[r2SCAN+rVV10] Cs5H3Br2 [C2/m, No. 12]: nearest neighbours (Cs–H) = 2.99 Å, nearest neighbours (Cs–Br) = 3.63 Å
[DFT-r2SCAN] lead cadmium uranium oxide Pb2CdUO6 [P2_1/c, No. 14]: bulk over shear modulus = 1.86, longitudinal sound speed = 3.38 km/s, transverse sound speed = 1.89 km/s, mean sound speed = 2.11 km/s, Debye temperature = 252 K, minimum lattice thermal conductivity = 0.64 W/(m K)
[r2SCAN+rVV10 shifted to the HSE06 gap] InSiTe3 [C2/m]: refractive index at long wavelengths = 3.23, electronic permittivity = 10.4, refractive index at 589 nm = 3.83, birefringence at long wavelengths = 0.399, birefringence at 589 nm = 0.701, onset of direct absorption at 1 per μm = 1.46 eV
[DFT-r2SCAN] Hf4SiAs [P4/mcc, No. 124]: volume = 18.7 Å³/atom
[DFT-r2SCAN] ordered W0.25Mo0.75 [Cm, No. 8]: bulk modulus = 284 GPa
[r2SCAN+U] KFeO2 [Pbca]: formation energy = -1.80 eV/atom; vs observed: formation enthalpy -691 kJ/mol (298 K, thermochemical tables)
[DFT-r2SCAN] zinc oxide ZnO [Pm-3n, No. 223]: energy above hull = 102 meV/atom, cohesive energy = 3.69 eV/atom, density = 4.67 g/cm³; vs observed: ZnO (P63mc): cohesive energy 3.78 eV per atom (heats of formation); ZnO (hexagonal, P63mc): density 5.7 g/cm³ (293 K)
[DFT-r2SCAN] scandium rhodium gallium germanide Sc3RhGa3Ge2 [P-62m, No. 189]: shear modulus = 72.5 GPa, Young's modulus = 179 GPa, Poisson ratio = 0.23, density = 6.35 g/cm³, hydrostatic bulk modulus = 111 GPa, universal anisotropy index = 0.17
[r2SCAN+rVV10] BiTiO3Cl [C2/m, No. 12]: hole mass (along b) = 2.0 m_e, hole mass (at 16° from the normal to the ab plane) = 4.4 m_e, hole mass (at 16° from a) = 9.4 m_e
[DFT-r2SCAN] Ta6NbMo [Cmmm]: states at Fermi level with spin-orbit coupling = 1.20 per eV per atom
[r2SCAN+rVV10] potassium cerium scandium sulfide K3Ce2ScS6 [C2/m, No. 12]: nearest neighbours (Sc–S) = 2.66 Å, nearest neighbours (Ce–S) = 2.85 Å, nearest neighbours (K–S) = 3.14 Å
[DFT-r2SCAN] CaCuSn [Pnma]: states at the Fermi level per eV per atom of its element (Ca 3d) = 0.38, states at the Fermi level per eV per atom of its element (Cu 3d) = 0.14, states at the Fermi level per eV per atom of its element (Sn 5s) = 0.022, states at the Fermi level per eV per atom of its element (Sn 5p) = 0.68
[r2SCAN+rVV10] Te6O11Cl2 [Cmcm, No. 63]: formation energy = -1.11 eV/atom
[DFT-r2SCAN] lithium barium rhenium nitride Li3BaReN3 [R-3, No. 148]: quadrupole coupling size (Ba) = 84.8 MHz, highest NQR line (Ba) = 42.4 MHz, field gradient Vzz (Re) = 2.84 ×10²¹ V/m², field gradient's asymmetry (Re) = 0.00, quadrupole coupling size (Re) = 133 MHz, highest NQR line (Re) = 39.9 MHz
[r2SCAN+U shifted to the HSE06 gap] barium molybdenum fluoride Ba2MoF8 [C2/m, No. 12]: refractive index at long wavelengths = 1.54, electronic permittivity = 2.37, refractive index at 589 nm = 1.55, birefringence at long wavelengths = 0.052, birefringence at 589 nm = 0.058, onset of direct absorption at 1 per μm = 4.86 eV
[r2SCAN+U] cadmium manganese oxide CdMn2O4 [I4_1/amd, No. 141]: bulk modulus = 132 GPa
[r2SCAN+U+rVV10] sodium gallium titanium chloride Na2GaTiCl6 [P1, No. 1]: magnetisation = 0.047 T
[DFT-r2SCAN] La2IrZnIn intermetallic [P2_1/m, No. 11]: electrons per atom (filled shells, La 5d) = 2.2, band centre from the Fermi level (filled shells, La 5d) = -2.21 eV, electrons per atom (filled shells, La 4f) = 0.2, band centre from the Fermi level (filled shells, La 4f) = -1.71 eV, electrons per atom (filled shells, Ir 5d) = 8.0, band centre from the Fermi level (filled shells, Ir 5d) = -2.49 eV
[r2SCAN+rVV10 shifted to the HSE06 gap] C16H30Al2N2O2 [P-1, No. 2]: refractive index at 589 nm (at 49° from c) = 1.58, refractive index at 589 nm (nearly perpendicular to the ac plane) = 1.71, refractive index at 589 nm (at 39° from a) = 1.88
[DFT-r2SCAN] Cu2SiS3 [Imm2, No. 44]: distance to the next valence band = 0.28 eV
[DFT-r2SCAN] yttrium tantalum carbide Y2TaC2 [C2/c, No. 15] (remark: metallic, and in good metals electrons carry most of the heat): bulk over shear modulus = 1.38, longitudinal sound speed = 5.76 km/s, transverse sound speed = 3.49 km/s, mean sound speed = 3.86 km/s, Debye temperature = 444 K, minimum lattice thermal conductivity = 1.1 W/(m K)
[DFT-r2SCAN] Y2Pt4CuAl3 intermetallic [P-4m2, No. 115]: nearest neighbours (Pt–Al) = 2.44 Å, nearest neighbours (Pt–Cu) = 2.55 Å, nearest neighbours (Y–Pt) = 3.08 Å
[DFT-HSE06] lead tungsten oxide Pb3WO6 [P2_1/c, No. 14]: calculated band gap = 3.05 eV
[r2SCAN+rVV10] C15H12ClN3O4 [Cc]: electrons per atom (filled shells, N 2p) = 2.9, band centre from the valence band top (filled shells, N 2p) = -5.94 eV, electrons per atom (filled shells, Cl 3p) = 5.0, band centre from the valence band top (filled shells, Cl 3p) = -3.55 eV